First-principles data

CaH4ZnO4, two-dimensional (2D) nanosheet, +1% biaxial strain in its plane by GGA-PBE (remark: doubtful) => harmonic mean of the directional hole effective masses 1.305 m0
CuSeO4 (No. 63) by AM05 => total magnetic moment per atom 0.17 μ_B/atom
perovskite CoSrO3, -0.8% biaxial strain in the (001) plane by PET-OMat-S (machine-learned potential) => elastic strain energy 0.619 meV/atom, average in-plane stress (tensile positive) -1.017 GPa
PtGe2 (No. 58), +1% biaxial strain in the (100) plane by GGA-PBE => lattice constant a 5.768 angstrom, lattice parameter b 6.344 angstrom, lattice parameter c 3.009 angstrom, density 10.26 g/cm³, mean distance to the closest neighbouring atom 2.539 angstrom, minimum first-shell coordination distance d_min of Pt 2.539 angstrom [experiment: PtGe2 (Pnnm): a = 5.779, b = 6.197, c = 2.914 Å (diffraction, on the paper's own axes)]
ScTaO4 (P-4m2), at 10 GPa by GGA-PBEsol => harmonic mean of the directional hole effective masses 1.095 m0
fcc Co by r²SCAN => density of states N(E) averaged over approximately EF ± 0.2 eV 0.646 states/eV per atom, mean carrier speed at the Fermi energy 5.394 10⁵ m/s, spin polarisation in the vicinity of the Fermi level -60.74 %, G_VRH 104.8 GPa, E_Hill 269.6 GPa, elastic stiffness coefficient c11 282.2 GPa [experiment: Young's modulus 199.7 GPa (β (fcc), 298 K), C11 225 GPa (298 K); Co (P63/mmc): shear modulus 76.8 GPa (single crystal, Voigt-Reuss average of measured single-crystal constants)]
HfAl2SrO6 (No. 155) by AM05 (remark: doubtful: it includes the strain energy of another functional's geometry) => formation energy per atom -3.04 eV/atom
SnZrO4 (No. 65), -1% biaxial strain in the (010) plane by GGA-PBEsol => distance from Sn to its farthest first-shell neighbor 2.078 angstrom
CdTe (No. 156) by LDA (remark: doubtful: it includes the strain energy of another functional's geometry) => relative energy vs. the wurtzite polymorph 338.8 meV/atom
BN (No. 216) by non-SCC DFTB+LJ (tight binding) => calculated band gap 9.49 eV [experiment: band gap 6.36 eV (zinc blende, 8 K, luminescence excitation spectroscopy)]
Ruddlesden-Popper TiSr2O4 (No. 139), at 2 GPa by rigid-ion Morse (force field) => cell volume per atom 13.6 A^3/atom [experiment: TiSr2O4 (I4/mmm) at ambient pressure: volume 13.58 Å³/atom (diffraction)]
NiAs-type CrSb (No. 194), spins alternating (10-10) planes by GGA-PBE => density 7.045 g/cm³, mean distance to the closest neighbouring atom 2.736 angstrom [experiment: CrSb (P63/mmc): density 7.11 g/cm³]
ordered SnSe0.75S0.25 (No. 221) by optB88-vdW => cell volume per atom 28.0 A^3/atom
K2S3 (Cmc21), +3% biaxial strain in the (001) plane, other dimensions held by GGA-PBEsol => mean distance to the closest neighbouring atom 2.521 angstrom, minimum first-shell coordination distance d_min of K 3.136 angstrom, distance from K to its farthest first-shell neighbor 3.614 angstrom
ordered Zr0.25Ti1.75N (No. 8) by GFN1-xTB (tight binding) (remark: doubtful: it relaxed to a cell whose proportions differ from the given one's by over 8%) => cell volume per atom 12.3 A^3/atom
In3GaS4 (Cmmm), on the lattice of In3GaSe4 by GGA-PBE => calculated band gap 0.00 eV
famatinite Cu3SbS4 (I-42m), -1% biaxial strain in the (001) plane by GGA-PBEsol => cell volume per atom 18.9 A^3/atom [experiment: unstrained Cu3SbS4 (I-42m): volume 19.49 Å³/atom (diffraction)]
Hf2ZrTiO8 (I-4), +2.4% biaxial strain in the (100) plane, other dimensions held by r2SCAN+D3(BJ) => harmonic mean of the directional hole effective masses 1.847 m0, elastic strain energy 16.92 meV/atom, average in-plane stress (tensile positive) 9.480 GPa
KO3Br (No. 160) by r²SCAN => electron effective mass m* 0.66 m0
ordered TiSi0.75Ge0.25 (No. 10) by GGA-PBE => calculated band gap 0.00 eV
ordered Cd0.5Zn0.5Se (No. 160) by PBE+D4 => B0 55 GPa
CoCrO3 (No. 161) by vdW-DF-cx (remark: not the ground state; doubtful: the gap is so narrow that the bands may be inverted) => electron effective mass m* 3.64 m0
IrMnB2P2 (No. 1), at 2 GPa by GGA-PBEsol (remark: doubtful: the cells may differ in a second way, such as a distortion that only some of them made, so their differences needn't come from the stated change) => density of states N(E) averaged over approximately EF ± 0.2 eV 0.151 states/eV per atom
ordered W0.5Mo0.5O3 (No. 38) by HSE => calculated lowest direct bandgap 2.757 eV